{"formula": "monoclinic Ba2CuSi2O7", "xc": "optPBE-vdW", "largest spin moment on one atom [μB]": 0.614}
{"formula": "MnTe", "sg": "F-43m", "xc": "SCAN+rVV10", "largest spin moment on one atom [μB]": 4.497, "observed": "MnTe (hexagonal NiAs type, P63/mmc): ordered moment = 4.8 μB (for Mn, neutron diffraction)"}
{"formula": "rhombohedral Cr3PdN", "sg": "R-3m", "case": "Cu substituting for Pd, 1 in 7", "xc": "GGA-PBEsol", "remark": "doubtful", "largest spin moment on one atom [μB]": 0.479}
{"formula": "rhombohedral Cm3CdO4", "sg": "R-3m", "xc": "HSE12", "largest spin moment on one atom [μB]": 6.573}
{"formula": "monoclinic RbCrSnSe4", "sg": "Pm", "xc": "GGA-PBEsol", "remark": "doubtful: the moment doesn't fit the electron count, so bands are partly filled on this k-mesh", "largest spin moment on one atom [μB]": 2.795}
{"formula": "tetragonal MgMnSi", "sg": "P4/nmm", "xc": "HSE", "remark": "doubtful: the result may owe much to the strain of another method's geometry", "largest spin moment on one atom [μB]": 3.355}
{"formula": "tetragonal In2CuMnS4", "sg": "I-42m", "case": "Zn substituting for In, 1 in 8", "xc": "r²SCAN", "largest spin moment on one atom [μB]": 4.260}
{"formula": "CuCrS2", "sg": "R3m", "case": "(11-20) surface, 6.9 Å film", "xc": "r²SCAN", "largest spin moment on one atom [μB]": 3.085}